[Boltzmann equation in r²SCAN] Lu2WO6 [P2/c]: ratio of coherence conductivity κc to total lattice thermal conductivity κL at 300 K (BTE with the r2SCAN functional) = 9.70 %, r2SCAN anisotropy ratio (max/min) of the lattice thermal conductivity κL at 300 K = 1.3, lattice thermal conductivity along the least conductive direction at 300 K (r2SCAN) = 4.37 W/m·K, mode-averaged phonon linewidth normalized by frequency at 300 K with the r2SCAN meta-GGA = 2.0 %, isotropic average of the lattice thermal conductivity tensor at 300 K (Boltzmann transport, r2SCAN meta-GGA) = 5.08 W/m·K
[Boltzmann equation in r²SCAN] PbCu2O2 [No. 15]: ratio of coherence conductivity κc to total lattice thermal conductivity κL at 300 K (BTE with the r2SCAN functional) = 5.74 %, κL anisotropy (max/min) at 300 K from the r²SCAN phonon BTE = 1.36, smallest eigenvalue of the κL tensor at 300 K (r2SCAN-BTE) = 2.53 W/m·K, r2SCAN BTE mode-averaged phonon linewidth normalized by frequency at 300 K = 2.23 %, isotropic average of the lattice thermal conductivity tensor at 300 K (Boltzmann transport, r2SCAN meta-GGA) = 2.83 W/m·K
[Boltzmann equation in r²SCAN] In6IrO12 [No. 148]: ratio of coherence conductivity κc to total lattice thermal conductivity κL at 300 K (BTE with the r2SCAN functional) = 14.14 %, mode-averaged phonon linewidth normalized by frequency at 300 K with the r2SCAN meta-GGA = 3.1 %
[Boltzmann equation in r²SCAN] Pb2MgO5 [Cmcm]: ratio of coherence conductivity κc to total lattice thermal conductivity κL at 300 K (BTE with the r2SCAN functional) = 5.97 %, κL anisotropy (max/min) at 300 K from the r²SCAN phonon BTE = 1.41, smallest eigenvalue of the κL tensor at 300 K (r2SCAN-BTE) = 4.31 W/m·K, mode-averaged phonon linewidth normalized by frequency at 300 K with the r2SCAN meta-GGA = 4.0 %, κl,avg at T = 300 K (r²SCAN) = 5.32 W/m·K
[Boltzmann equation in r²SCAN] TiGeO4 [No. 65]: ratio of coherence conductivity κc to total lattice thermal conductivity κL at 300 K (BTE with the r2SCAN functional) = 2.54 %, r2SCAN anisotropy ratio (max/min) of the lattice thermal conductivity κL at 300 K = 2.14, lattice thermal conductivity along the least conductive direction at 300 K (r2SCAN) = 12.87 W/m·K, mode-averaged phonon linewidth normalized by frequency at 300 K with the r2SCAN meta-GGA = 2.3 %, isotropic average of the lattice thermal conductivity tensor at 300 K (Boltzmann transport, r2SCAN meta-GGA) = 19.00 W/m·K
[Boltzmann equation in r²SCAN] K3AuS2 [No. 167]: ratio of coherence conductivity κc to total lattice thermal conductivity κL at 300 K (BTE with the r2SCAN functional) = 8.51 %, κL anisotropy (max/min) at 300 K from the r²SCAN phonon BTE = 1.36, smallest eigenvalue of the κL tensor at 300 K (r2SCAN-BTE) = 1.44 W/m·K, r2SCAN BTE mode-averaged phonon linewidth normalized by frequency at 300 K = 3.17 %, κl,avg at T = 300 K (r²SCAN) = 1.6 W/m·K
[Boltzmann equation in r²SCAN] BeHgSi2As4 [No. 82]: ratio of coherence conductivity κc to total lattice thermal conductivity κL at 300 K (BTE with the r2SCAN functional) = 0.71 %, κL anisotropy (max/min) at 300 K from the r²SCAN phonon BTE = 1.27, smallest eigenvalue of the κL tensor at 300 K (r2SCAN-BTE) = 7.68 W/m·K, r2SCAN BTE mode-averaged phonon linewidth normalized by frequency at 300 K = 0.78 %, κl,avg at T = 300 K (r²SCAN) = 9.04 W/m·K
[Boltzmann equation in r²SCAN] Cu4MnS4 [No. 121]: ratio of coherence conductivity κc to total lattice thermal conductivity κL at 300 K (BTE with the r2SCAN functional) = 2.33 %, mode-averaged phonon linewidth normalized by frequency at 300 K with the r2SCAN meta-GGA = 3.1 %
[Boltzmann equation in r²SCAN] BaSn3O4 [No. 190]: ratio of coherence conductivity κc to total lattice thermal conductivity κL at 300 K (BTE with the r2SCAN functional) = 5.13 %, κL anisotropy (max/min) at 300 K from the r²SCAN phonon BTE = 3.72, lattice thermal conductivity along the least conductive direction at 300 K (r2SCAN) = 1.85 W/m·K, r2SCAN BTE mode-averaged phonon linewidth normalized by frequency at 300 K = 2.62 %, isotropic average of the lattice thermal conductivity tensor at 300 K (Boltzmann transport, r2SCAN meta-GGA) = 3.53 W/m·K
[Boltzmann equation in r²SCAN] ilmenite-type MgGeO3 [No. 148]: ratio of coherence conductivity κc to total lattice thermal conductivity κL at 300 K (BTE with the r2SCAN functional) = 2.17 %, κL anisotropy (max/min) at 300 K from the r²SCAN phonon BTE = 1.26, smallest eigenvalue of the κL tensor at 300 K (r2SCAN-BTE) = 14.44 W/m·K, r2SCAN BTE mode-averaged phonon linewidth normalized by frequency at 300 K = 1.16 %, κl,avg at T = 300 K (r²SCAN) = 16.96 W/m·K
[Boltzmann equation in r²SCAN+rVV10] zinc-blende CdSe [F-43m]: ratio of coherence conductivity κc to total lattice thermal conductivity κL at 300 K (BTE with the r2SCAN functional) = 2.00 %, κL anisotropy (max/min) at 300 K from the r²SCAN phonon BTE = 1.00, smallest eigenvalue of the κL tensor at 300 K (r2SCAN-BTE) = 7.07 W/m·K, r2SCAN BTE mode-averaged phonon linewidth normalized by frequency at 300 K = 2.60 %, mean phonon thermal conductivity κph at 300 K calculated using r2SCAN with van der Waals corrections = 7.07 W/m·K; vs observed: CdSe (P63mc): thermal conductivity 9 W/(m K) (295 K)
[Boltzmann equation in r²SCAN] Ca2Ga2O5 [No. 61]: ratio of coherence conductivity κc to total lattice thermal conductivity κL at 300 K (BTE with the r2SCAN functional) = 30.03 %, r2SCAN anisotropy ratio (max/min) of the lattice thermal conductivity κL at 300 K = 1.74, lattice thermal conductivity along the least conductive direction at 300 K (r2SCAN) = 1.93 W/m·K, mode-averaged phonon linewidth normalized by frequency at 300 K with the r2SCAN meta-GGA = 3.1 %, isotropic average of the lattice thermal conductivity tensor at 300 K (Boltzmann transport, r2SCAN meta-GGA) = 2.71 W/m·K